{"compound": "HfTaSi2", "space_group": "R-3m", "system": "+1% uniaxial strain along [11-20]", "method": "DFT-PBE", "DOS within ~0.2 eV of E_F [states/eV per atom]": 0.528, "average Fermi velocity [10⁵ m/s]": 4.755}
{"compound": "Ti4Mo4C5", "space_group": "Cm", "system": "-1% biaxial strain in the (010) plane", "method": "DFT-PBE", "DOS within ~0.4 eV of E_F [states/eV per atom]": 0.521, "E_strain [meV/atom]": 3.435, "average in-plane stress (tensile positive) [GPa]": -4.562}
{"compound": "Sc5AlN6", "space_group": "P31m", "method": "PET-MAD-S 1.6 (machine-learned potential)", "E_f [eV per atom]": -1.97}
{"compound": "K5AgS3", "space_group": "P-62m", "system": "+1.5% biaxial strain in the (0001) plane", "method": "DFT-PBE", "E_strain [meV/atom]": 1.584, "average in-plane stress (tensile positive) [GPa]": 0.764}
{"compound": "GaAl3O6", "space_group": "R-3", "system": "+1% biaxial strain in the (0001) plane", "method": "DFT-PBEsol", "lowest zone-center optical phonon frequency (negative if imaginary) [cm^-1]": 208.2, "one-third of the trace of the high-frequency dielectric tensor": 3.404, "zero-frequency electronic refractive index (directional average)": 1.845, "birefringence (n_e − n_o)": 0.012}
{"compound": "GeSi3C3Sn", "space_group": "Cm", "method": "DFT-PBEsol", "E_f [eV per atom]": 0.45}
{"compound": "Tl3Cr2SbO6", "space_group": "C2/m", "method": "PBE+U", "a-axis lattice constant [Å]": 5.473, "lattice constant b [Å]": 9.473, "c lattice constant [Å]": 7.748, "angle β between the conventional lattice vectors a and c [deg]": 103.6}
{"compound": "Mg2HgZnSe4", "space_group": "Cm", "method": "PBE0@PBE", "calculated VBM–CBM gap [eV]": 2.62}
{"compound": "α-PbO", "space_group": "P4/nmm", "method": "DFT (LDA)", "electron effective mass [mₑ]": 0.32}
{"compound": "SnSiO4", "space_group": "Pmn2_1", "method": "DFT-PBEsol", "density ρ [g/cm^3]": 5.859, "mean nearest-neighbor separation [Å]": 1.861, "a-axis lattice constant [Å]": 2.963, "lattice constant b [Å]": 9.105, "c lattice constant [Å]": 4.429, "mean bond length between the Si site and its 6 nearest neighbours [Å]": 1.840}
{"compound": "Ge3SiC", "space_group": "R3m", "method": "PET-OMat-S (machine-learned potential)", "elastic constant C44 [GPa]": 50.08, "ν_H": 0.235, "empirical Vickers hardness estimate [GPa]": 7.914, "speed of sound (longitudinal, polycrystalline) [km/s]": 5.683, "transverse sound velocity v_t of the polycrystalline aggregate [km/s]": 3.346, "θ_D^el [K]": 418.9}
{"compound": "β-tridymite SiO2", "space_group": "P6_3/mmc", "system": "-1.6% biaxial strain in the (10-10) plane", "method": "BKS (force field)", "cell volume per atom [Å^3/atom]": 16.7, "lab value": "unstrained SiO2 (P63/mmc): volume 15.23 Å³/atom (diffraction)"}
{"compound": "Ti5Mo2C3N4", "space_group": "Imm2", "method": "DFT-PBEsol", "E_f [eV per atom]": -1.21}
{"compound": "Sn3CdO4", "space_group": "Amm2", "method": "PBE+D3(BJ)", "E_f [eV per atom]": -1.22}
{"compound": "Bi2As2Se3TeS2", "system": "2D sheet, on the lattice of Bi2Sb2Se3TeS2", "method": "DFT-PBE", "E_vac − E_VBM [eV]": 5.61}
{"compound": "NaCrV2O7", "space_group": "P2/c", "method": "PBE+U", "highest spin moment of any atom [μB]": 2.920}
{"compound": "SrCaTi2O6", "space_group": "P4/mmm", "system": "at 7.5 GPa", "method": "DFT (r2SCAN)", "calculated minimum vertical band gap [eV]": 2.618}
{"compound": "GdNi9Zn2", "space_group": "R-3m", "method": "PBE+U", "E_f [eV per atom]": -0.16}
{"compound": "PdHfO3", "space_group": "R-3", "method": "DFT-PBE", "cell volume per atom [Å^3/atom]": 12.9}
{"compound": "LiLaV2O7", "space_group": "I-4m2", "system": "+1% uniaxial strain along [110]", "method": "PBEsol+U", "E_strain [meV/atom]": 0.719, "applied uniaxial stress (σ > 0 for tension) [GPa]": 1.998}
{"compound": "Tc2Al", "space_group": "I4/mmm", "system": "-2.25% uniaxial strain along [001]", "method": "DFT-PBEsol", "remark": "without LO-TO splitting", "highest optical phonon frequency at Γ [cm^-1]": 355}
{"compound": "Al2O3", "space_group": "R3m", "method": "DFT (r2SCAN)", "lowest zone-center optical phonon frequency (negative if imaginary) [cm^-1]": 235.3}
{"compound": "Pd4GeSi3", "space_group": "Pm", "method": "DFT-PBE", "E_f [eV per atom]": -0.51}
{"compound": "ZrO2", "space_group": "P42/nmc", "method": "AM05", "electron effective mass [mₑ]": 0.77}
{"compound": "HfZrTaN3", "space_group": "P3m1", "system": "at 20 GPa", "method": "DFT (r2SCAN)", "cell volume per atom [Å^3/atom]": 10.7}
{"compound": "Li4VCO6", "space_group": "C2", "method": "DFT (r2SCAN)", "cell volume per atom [Å^3/atom]": 9.7}
{"compound": "Ca3CdO4", "space_group": "P4/mmm", "method": "DFT-PBEsol", "E_f [eV per atom]": -2.56}
{"compound": "Ti4Co7Ge6", "space_group": "Im-3m", "method": "DFT (r2SCAN)", "DOS within ~0.4 eV of E_F [states/eV per atom]": 0.540}
{"compound": "4H-Ag", "system": "+4.5% shear strain between [1-100] and [0001]", "method": "DFT-PBE", "DOS within ~0.2 eV of E_F [states/eV per atom]": 0.274, "average Fermi velocity [10⁵ m/s]": 13.15, "tangential stress [GPa]": 1.028}
{"compound": "BaMnO3", "space_group": "P6_3mc", "system": "-0.75% biaxial strain in the (0001) plane", "method": "MACE-MPA-0 (machine-learned potential)", "cell volume per atom [Å^3/atom]": 14.4, "lab value": "unstrained BaMnO3 (P63/mmc): volume 13.03 Å³/atom (diffraction)"}
{"compound": "Ba2MgIrO6", "space_group": "Fm-3m", "method": "DFT-PBE", "net magnetization [μ_B/atom]": 0.28}
{"compound": "Mg3P2", "space_group": "P-3m1", "method": "r2SCAN+D3(BJ)", "cell volume per atom [Å^3/atom]": 18.9, "lab value": "Mg3P2 (Pn-3m): volume 20.75 Å³/atom (diffraction)"}